Simulation summary

[DFT-r2SCAN] PbGaO(BO3) (Pnma), (101) surface: surface formation energy = 0.71 J/m^2
[r²SCAN+rVV10] CuBe2GaSe4 (I-42m): calculated E_g = 1.99 eV
[DFT-r2SCAN] MgZnGe (Pnma): formation energy from the elements = -0.14 eV/atom
[r²SCAN+rVV10] RbScO2 (R-3m): modulus of rigidity (G) = 68 GPa, Young modulus = 169 GPa
[the study of adsorption in HSE06 (starting from r²SCAN's structures)] CaFeF5 (10-2) (P21/c): HSE06 adsorption energy of CO = -0.36 eV
[DFT-r2SCAN] Nb2SnC MAX phase: density = 8.26 g/cm³, signed distance to the hull of all other phases (positive above) = -32 meV per atom, atomisation energy per atom = 6.42 eV/atom, D(E_F) = 0.41 per eV per atom [experiment: density = 8.4 g/cm³]
[DFT-HSE06] Ca7ZnGe16O40 (P1): calculated energy gap including spin-orbit interaction = 4.48 eV, density = 4.94 g/cm³, signed distance to the hull of all other phases (positive above) = 18 meV per atom
[DFT-HSE06] MoSb2O6 (P-1): calculated lowest direct bandgap = 2.40 eV, calculated energy gap including spin-orbit interaction = 2.40 eV
[DFT-r2SCAN] Ir2ZnSi (P4/mmm): cell volume per atom = 13.3 Å³/atom
[RPBE] Cu5Au6 (100) (Immm): surface formation energy = 0.77 J/m^2
[DFT-PBEsol] SrRu2Sb2 (I4/mmm): density = 8.02 g/cm³, signed distance to the hull of all other phases (positive above) = 66 meV per atom, D(E_F) = 0.34 per eV per atom
[DFT-r2SCAN] Y2Fe2Ga2C (C2/m): net magnetic moment μ = 0.00 Bohr magnetons per atom
[DFT-r2SCAN] Li2AgSn (111) (F-43m): E_ads of H2O (r2SCAN) = -0.64 eV, E_ads of NH3 (r2SCAN) = -0.67 eV, r2SCAN adsorption energy difference (H2O minus NH3) = 0.028 eV
[DFT-HSE06] rocksalt GaN: calculated lowest direct bandgap = 4.14 eV, calculated energy gap including spin-orbit interaction = 1.90 eV [experiment: GaN (hexagonal): band gap = 3.4 eV (298 K, direct, approximate); GaN (wurtzite, P63mc): band gap = 3.4 eV (optical)]
[RPBE] Th2Zr3Si4 (100) (P21/c): RPBE molecular adsorption energy of N2 = -0.91 eV
[QSGW] MgHg2Se3 (Imm2): calculated E_g = 1.49 eV
[r²SCAN+rVV10] Sr2PtZn (R3m): bulk modulus K = 29 GPa
[r²SCANh] LaIrO3 (Pnma): calculated lowest direct bandgap = 2.00 eV, density = 9.96 g/cm³, signed distance to the hull of all other phases (positive above) = 36 meV per atom
[a hydrogen-like model (on r²SCAN's band mass)] β-SiB3, Al interstitial defect (remark: a hydrogen-like estimate): donor energy level below the bottom of the conduction band = 0.05 eV
[DFT-r2SCAN] Fe4Ni5 (I4/mmm): site magnetic moment (max.) = 3.04 Bohr magnetons, J_s = 1.81 T, modulus of the electron spin polarization P(E_F) = 69 %, min(E_non-FM) − E_FM = 74 meV per magnetic atom
[DFT-r2SCAN] MgZr5N6 (C2/m), Fe at infinite dilution: dilute heat of solution of Fe = 0.75 eV, heat of solution of iron at its solubility limit = 0.75 eV, ΔV_rel(Fe) = -3.3 Å³
[DFT-r2SCAN] GdNi2Ge2 (I4/mmm): density = 8.65 g/cm³, signed distance to the hull of all other phases (positive above) = -43 meV per atom, atomisation energy per atom = 4.91 eV/atom, D(E_F) = 0.67 per eV per atom
[optB86b-vdW] Rb2Pt2Ge (R-3m): formation energy from the elements = -0.24 eV/atom
[DFT-HSE06] BaGd2O4 (Pnma): calculated lowest direct bandgap = 4.68 eV